Crystal & Space group & Case & Theory & Remark & Result & experiment \\
\hline
zinc-blende ZnSe & F-43m & +2.4% biaxial strain in the (001) plane & GW (G0W0@PBEsol) & - & calculated minimum direct energy gap 2.083 eV & unstrained ZnSe (zincblende, F-43m): band gap 2.71 eV (300 K) \\
FeNiCu3Al5 & Cm, No. 8 & - & PBE & - & maximum site-projected spin moment 1.320 μB & - \\
LiBiHf2O6 & I-42m, No. 121 & external pressure of 16 GPa & PBE & doubtful & hole effective mass (harmonic mean over directions) 1.098 m0 & - \\
TiSeTe & - & sheet & PBE & - & density of states within about 0.2 eV of the Fermi energy 0.402 states/eV per atom; average two-dimensional elastic modulus E2D 49.84 N/m & - \\
FeSi & Fm-3m, No. 225 & - & AM05 & not the ground state; doubtful: it includes the strain energy of another functional's geometry & total energy with respect to the P213 structure 893.5 meV per atom & - \\
B2CS & R3m & - & GLLB-SC & - & hole effective mass (harmonic mean over directions) 0.398 m0 & - \\
stannite-type Cu2HgGeS4 & - & +1% biaxial strain parallel to (001) & PBEsol & - & calculated band gap Eg 0.00 eV & unstrained Cu2HgGeS4 (high-temperature orthorhombic, Pmn21): band gap 1.6 eV \\
FeCo2 & P-6m2, No. 187 & - & EAM (force field) & - & cell volume per atom 11.2 Å³/atom & - \\
B5P3As2 & R3m & +1% biaxial strain in the (0001) plane & GFN1-xTB (tight binding) & - & conduction-band effective mass 0.45 m0 & - \\
ZrSe & P63/mmc, No. 194 & - & LAK & - & E_f -1.28 eV/atom & - \\
ScVSn2 & Pmn21, No. 31 & FM spin arrangement & PBEsol & - & calculated band gap Eg 0.00 eV & - \\
WMoSe2Te2 & P-6m2, No. 187 & +1.2% biaxial strain parallel to (0001) & r²SCAN+rVV10 & - & conduction-band effective mass 0.65 m0 & - \\
CdPbSSe & R3m & - & PET-OMat-S (machine-learned potential) & - & E_f -0.49 eV/atom & - \\
CdMnPI & Cm, No. 8 & +1% biaxial strain parallel to (001) & optB86b-vdW & - & magnetic moment per atom 0.00 μB/atom & - \\
51R-SiC & - & - & PET-OMAD-S (machine-learned potential) & - & cell volume per atom 10.3 Å³/atom & volume 10.34 Å³/atom (51-layer polytype, diffraction) \\
HfTiNO & R3m, No. 160 & - & LDA & - & density of states within about 0.2 eV of the Fermi energy 0.420 states/eV per atom; mean Fermi velocity ⟨vF⟩ 5.480 10⁵ m/s & - \\